Compound & Symmetry & Case & expt. & Functional & Remark & Heat of formation [eV atom⁻¹] \\
\hline
Zn3P2 (trizinc diphosphide) & Pn-3m, no. 224 & - & Zn3P2 (P42/nmc): formation enthalpy -159.1 kJ/mol, or -0.32969 eV/atom (298 K) & rSCAN & doubtful: it includes the strain energy of another functional's geometry & -0.1 \\
Cd2SSe & I212121 & - & - & PBEsol+D3(BJ) & doubtful: it includes the strain energy of another functional's geometry & -0.6 \\
PtS2Se2V & C2/m, no. 12 & - & - & PBE+D3(BJ) & - & -0.5 \\
ordered ZnSe0.2Te0.8 & R3m, no. 160 & - & - & LDA & - & -0.3 \\
C2HfSi & P3m1, no. 156 & - & - & r2SCAN & doubtful: it includes the strain energy of another functional's geometry & -0.2 \\
Al2AsGa2P3 & Amm2, no. 38 & - & - & PBE & - & -0.5 \\
AlBiLa2O6 & P4/mmm, no. 123 & - & - & PBEsol & - & -2.5 \\
GaSn3 & Fm-3m, no. 225 & - & - & revPBE & doubtful: it includes the strain energy of another functional's geometry & 0.1 \\
O6Pb2RuZr & C2/m, no. 12 & - & - & SevenNet-0 (machine-learned potential) & - & -1.7 \\
Cu3In & P-3m1 & - & - & vdW-DF & - & 0.3 \\
HfN3Nb2 & P4/mmm, no. 123 & - & - & WC & doubtful: it includes the strain energy of another functional's geometry & -1.4 \\
CoNi2Al3 & P21/m & - & - & LDA & doubtful: it includes the strain energy of another functional's geometry & -0.7 \\
Br3I3K2Te & R3m, no. 160 & - & - & PBEsol & - & -1.0 \\
Al3B3N4Sb2 & P3m1, no. 156 & - & - & TPSS & doubtful: it includes the strain energy of another functional's geometry & 0.1 \\
Hf3N6NbTi2 & C2/m, no. 12 & - & - & PBEsol & - & -1.8 \\
klockmannite cupric selenide & P6_3/mmc, no. 194 & initial structure: P63/mmc & formation enthalpy -39.6 kJ/mol, or -0.205 eV per atom (at 298 K, by calorimetry) & PBEsol+D3(BJ) & doubtful: it includes the strain energy of another functional's geometry & 0.0 \\